Calculated properties

r2SCAN, averaged at 300 K gives Cu2WSe4 in I-42m a ⟨mh*⟩ of 1.10 m₀.

HSE06 predicts that TlCl in Fm-3m has a calculated energy gap of 3.16 eV. As measured, TlCl (Pm-3m) has a band gap of 3.2 eV (single crystal, luminescence excitation spectra).